Fe3Pd (space group R-3m) | DFT (LDA) | formation energy: 0.17 eV per atom
YIn₂AlN₄ (space group #25) | PET-OMat-S (machine-learned potential) | lowest optical phonon at the zone centre (negative if imaginary): -255.8 cm⁻¹
CoGe2 (space group Cmce), +1% biaxial strain in the (001) plane | DFT-PBEsol | lattice constant a: 10.88 Å | lattice constant b: 5.643 Å | lattice constant c: 5.551 Å | density: 7.961 g/cm³ | mean distance to the nearest neighbour: 2.450 Å | shortest distance from Co to its first shell of neighbours: 2.450 Å [experiment: unstrained CoGe2 (face-centered orthorhombic): density 7.5 g/cm³]
Li2Mg2CO (space group R3m) | DFT-PBE | formation energy: -0.64 eV per atom
ordered AlAs₀.₅Sb₀.₅ (space group #160), (0001) in-plane biaxial strain of +1.5% | PET-OMat-S (machine-learned potential) | energy relative to the unstrained cell: 4.410 meV/atom | mean in-plane stress, positive in tension: 1.731 GPa
Pb₂BiNbO₆ (space group #38) | DFT-PBEsol | formation energy: -1.66 eV per atom
monoclinic sodium hydroxide, ε_[010] = +1.5%, uniaxial | PET-OMAD-S (machine-learned potential) | lowest optical phonon at the zone centre (negative if imaginary): -165.9 cm⁻¹
NiRu₂Co (space group #187) | DFT-PBE | density of states within about 0.2 eV of the Fermi level: 1.032 states/eV per atom | mean Fermi velocity: 3.558 10⁵ m/s | spin polarisation near the Fermi level: 8.21 % | largest spin moment on one atom: 1.121 μB
BiFeO3 (space group R3m) | vdW-DF-C09 | net magnetic moment: 0.00 μB per atom [experiment: BiFeO3 (perovskite): saturation moment per atom 0.01 μB (in a saturating field, 5 K, weak ferromagnetism of canted antiferromagnet, epitaxial film, SQUID magnetometry)]
GeReSe₄ (space group #156), at a pressure of 0.5 GPa | rev-vdW-DF2 | density of states within about 0.2 eV of the Fermi level: 0.625 states/eV per atom | spin polarisation near the Fermi level: 55.66 % | largest spin moment on one atom: 0.680 μB
ordered Cs₀.₅K₀.₅Br (space group #164), (0001) in-plane biaxial strain of +0.75% | PET-OMat-S (machine-learned potential) | volume: 44.3 Å³ per atom
NaCoF₃ (space group #63) | DFT-PBE | density of states within about 0.2 eV of the Fermi level: 1.057 states/eV per atom | spin polarisation near the Fermi level: -100 % | largest spin moment on one atom: 2.676 μB [experiment: NaCoF3 (Pnma): ordered moment 2.89 μB (for Co, at 4 K, by neutron diffraction, on a powder)]
TmMn₆Ga₂Sn₄ (space group #191) | DFT-PBE | formation energy: -0.15 eV per atom
Fe₂CoPdNi₄ (space group #47) | SevenNet-0 (machine-learned potential) (remark: without LO-TO splitting) | highest zone-center phonon frequency: 253 cm⁻¹
In₂GeSiO₇ (space group #8), ε_biax = +3% in the (001) plane, all other strains zero | HSE06@PBE | theoretical smallest direct gap: 3.708 eV
HfTiZr2Te8, sheet | DFT-PBE | work function: 4.85 eV